Computed values

[mBJ] GeSi5 (I-4m2, #119), -1.5% biaxial strain in the (110) plane, other dimensions held: calculated minimum vertical band gap = 1.135 eV
[PBE+D3(BJ)] NaInCl4 (P3m1, #156): theoretical density = 3.180 g cm⁻³, mean NN distance = 2.663 Å, unit-cell edge length a = 4.425 Å, cell length c = 8.609 Å, average distance from the Cl site to its first coordination shell = 2.891 Å
[rev-vdW-DF2] PtP2SnSe6 (C2, #5), -0.5% uniaxial strain along [001]: unit-cell edge length a = 6.651 Å, b-axis length = 11.56 Å, cell length c = 7.003 Å, theoretical density = 5.412 g cm⁻³, mean NN distance = 2.307 Å, minimum first-shell distance around Sn = 2.858 Å
[DFT-PBEsol] Pb7S5Te2 (C2/m, #12) (remark: doubtful: the gap is so narrow that the bands may be inverted): electron effective mass = 0.12 m_0
[PET-OMAD-S (machine-learned potential)] SnGe2N4 (Imma), -2% biaxial strain in the (001) plane: average volume per atom = 11 Å³/atom
[DFT-PBE] TiSiC2 (P3m1, #156) (remark: without LO-TO splitting): highest optical phonon frequency at Γ = 806 cm⁻¹
[HSE06@PBE] CdZnSSe (R3m, #160), -1% biaxial strain in the (0001) plane: calculated minimum vertical band gap = 1.495 eV; vs experiment: Cd0.5Zn0.5S0.5Se0.5 (wurtzite, P63mc): band gap 2.43 eV (film, 300 K, optical transmission)
[DFT-PBEsol] Na2GeS3 (Cmc2_1, #36): electron effective mass = 0.42 m_0